Computed values

[PET-OMAD-S (machine-learned potential)] CuGaSSe in Ama2: S-wave velocity of the polycrystalline material = 2.355 km s⁻¹, Θ_D (elastic) = 290.2 K
[GGA-PBEsol] RbLaHfZrO6 in #8, sheared by +4.5% between the [010] and [001] axes: theoretical minimum direct band gap = 3.366 eV
[GGA-PBEsol] Sn5Si7 in #8, biaxial ε_∥ = -1%, (001) plane: density of states N(E) averaged over approximately E_F ± 0.4 eV = 0.105 states/eV per atom, strain energy = 2.119 meV per atom, average in-plane stress (σ_xx + σ_yy)/2 (tensile > 0) = -1.274 GPa
[SevenNet-l3i5 (machine-learned potential)] ordered ZrNiGe0.5Si1.5 in #6 (remark: doubtful: it relaxed to a cell whose proportions differ from the given one's by over 8%; without LO-TO splitting): highest Γ-point phonon frequency = 390 cm⁻¹
[GGA-PBE] HfZr2SnS8 in I-4, at 4 GPa: effective mass of electrons = 0.51 m₀
[MACE-MPA-0 (machine-learned potential)] HfGe2NbO8 in #25 (remark: doubtful: it includes the strain energy of another functional's geometry): formation energy from the elements = -2.31 eV atom⁻¹
[TPSS] HfTeF2 in P4/mmm, +1% biaxial strain in the (001) plane: strain energy = 2.291 meV per atom, average in-plane stress (σ_xx + σ_yy)/2 (tensile > 0) = 2.135 GPa
[LDA] W2MoC2Si in #38, sheared by +4.5% between the [001] and [010] axes: density of states N(E) averaged over approximately E_F ± 0.2 eV = 0.419 states/eV per atom, strain energy = 3.240 meV per atom, shear stress τ = 2.115 GPa
[MACE-MPA-0+D3(BJ) (machine-learned potential)] PbSrTi2O6 in P4/mmm: mean atomic volume = 12.2 Å³ per atom
[r²SCAN] ZrPtS2Te2, freestanding sheet: theoretical band gap = 0.00 eV
[r²SCAN] TiCo2Be in Fm-3m (remark: doubtful): density of states N(E) averaged over approximately E_F ± 0.2 eV = 0.102 states/eV per atom
[vdW-DF-C09] LiBiBr4 in R-3m: mean atomic volume = 27.4 Å³ per atom
[PW91] Nb2Cr2CN in P4mm: density of states N(E) averaged over approximately E_F ± 0.2 eV = 0.407 states/eV per atom
[HSE] CuAu-ordered In0.5Ga0.5P in #115: theoretical band gap = 1.87 eV; vs lab value: In0.5Ga0.5P (alloy): band gap 1.99 eV (13 K, direct)
[HSE] Au2P3 in #12, +3% [001] uniaxial strain (remark: doubtful: so small a gap may close between the k-points): theoretical band gap = 0.07 eV
[PBE+D3(BJ)] Sb2Se3 in #62, +1% [010] uniaxial strain: distance from selenium to the furthest atom in its first coordination sphere = 2.797 Å, average transverse strain = -0.337 %
[GGA-PBEsol] NiFe in #12, biaxial ε_∥ = -1.5%, (100) plane: net magnetic moment μ = 1.63 Bohr magnetons per atom; vs lab value: unstrained Fe0.5Ni0.5 (alloy, Fm-3m): saturation moment per atom 1.65 μB (magnetisation)
[GGA-PBE] RuO2 in P42/mnm: density of states N(E) averaged over approximately E_F ± 0.2 eV = 0.585 states/eV per atom, VRH shear modulus G = 97.92 GPa, VRH Young's modulus = 260.6 GPa, elastic constant C11 = 292.4 GPa, elastic constant C12 = 238.4 GPa, elastic constant C13 = 189.6 GPa
[PBE+D3(BJ)] MoReS4 in #187: formation energy from the elements = -0.68 eV atom⁻¹
[LDA] IF3 in #36, sheared by +1.5% between the [001] and [010] axes: effective mass of electrons = 3.01 m₀
[PET-OMat-S (machine-learned potential)] Sb6Al2N7P in #8 (remark: without LO-TO splitting): highest Γ-point phonon frequency = 699 cm⁻¹
[GGA-PBE] GeSi2O6 in #21, external pressure of 6 GPa: unit-cell parameter a = 5.093 Å, length of lattice vector b = 8.856 Å, cell parameter along the c axis = 5.655 Å, mass per unit volume = 2.927 g cm⁻³, average nearest-neighbor distance = 1.621 Å, dilatation ΔV/V = -4.854 %
[rev-vdW-DF2] CaF2-type CoSi2, biaxial ε_∥ = -0.8%, (001) plane: lowest zone-center optical phonon frequency (negative if imaginary) = 321.5 cm⁻¹
[r²SCAN] CaO, external pressure of 3 GPa: mean atomic volume = 13.6 Å³ per atom; vs lab value: CaO (Fm-3m) at ambient pressure: volume 13.91 Å³/atom (diffraction)